First-principles data

When Sc3Hf2TaCo6 [Cmmm] (on the lattice of Sc3Hf2TaIr6) is calculated with HSE, the computed VBM–CBM gap is 0.00 eV.

We ran PET-OMat-S (machine-learned potential) on Ce3Ni2B2N3 [I4/mmm] (-0.5% biaxial strain in the (001) plane) and found that its volume is 12.8 A^3/atom. Experiment gives unstrained Ce3Ni2B2N3 (I4/mmm) a volume of 13.01 Å³/atom (diffraction).

We ran PET-OMat-S (machine-learned potential) on CrTi5MoN7 [R3m] and found that its C44 is 155.9 GPa, its Voigt-Reuss-Hill Poisson ratio ν_VRH is 0.292, its longitudinal sound velocity vl (polycrystalline) is 8.638 km/s, its speed of sound (shear waves, polycrystal) is 4.678 km/s and its Debye temperature from elastic constants is 732.4 K.

We ran GGA-PBEsol on ZrFeNi6 [P4/mmm] and found that its formation energy per atom is -0.23 eV per atom.

We ran r²SCAN on ordered PbS0.25Se0.75 [C2/m] and found that its volume is 28.8 A^3/atom.

We ran SevenNet-l3i5 (machine-learned potential) on HfPd2NiGe2 [P-4m2] and found that its C11 is 167.2 GPa, its C12 is 145.8 GPa, its C13 is 104.5 GPa, its C33 is 257.2 GPa and its C44 is -35.26 GPa.

When CuAl6 [I4/mmm] (-2.25% biaxial strain in the (001) plane) is calculated with GGA-PBEsol, the D(E) averaged from about 0.2 eV below to about 0.2 eV above EF is 0.362 states/eV per atom, the E_strained − E_unstrained is 6.683 meV per atom and the mean in-plane stress σ∥ (positive = tensile) is -3.560 GPa.

We ran sX-LDA on ordered W0.5Mo0.5O3 [P3m1] and found that its computed VBM–CBM gap is 2.77 eV.

When HfTa2Ge2 [P4/mbm] (-1% uniaxial strain along [110]) is calculated with HSE, the D(E) averaged from about 0.2 eV below to about 0.2 eV above EF is 0.173 states/eV per atom.

When Sc5Co4Sb [P4/mmm] (spins ferromagnetic) is calculated with MS-PBEl, the D(E) averaged from about 0.4 eV below to about 0.4 eV above EF is 0.478 states/eV per atom, the spin polarisation in the vicinity of the Fermi level is 7.98 % and the maximum site-projected spin moment is 0.942 μB.

We ran r²SCAN on NiGaO3 [P63/mmc] and found that its D(E) averaged from about 0.2 eV below to about 0.2 eV above EF is 0.251 states/eV per atom, its spin polarisation in the vicinity of the Fermi level is 100 % and its maximum site-projected spin moment is 1.022 μB.

We ran LDA on TaHf7N4 [P3m1] (on the lattice of TaNb7N4) and found that its D(E) averaged from about 0.4 eV below to about 0.4 eV above EF is 0.604 states/eV per atom.

We ran HSE on MnFe2SiGe [Pm] (remark: doubtful: it includes the strain energy of another functional's geometry) and found that its E − E(P2/m ordering) is -1.009 meV per atom.

We ran rev-vdW-DF2 on ordered AlTe0.5Se0.5 [P-6m2] and found that its formation energy per atom is -0.54 eV per atom.

We ran rVV10 on C8H32N4O16P4 [I-4] and found that its volume is 8.9 A^3/atom.

When Ir7Ga [Fm-3m] is calculated with vdW-DF-cx, the computed VBM–CBM gap is 0.00 eV.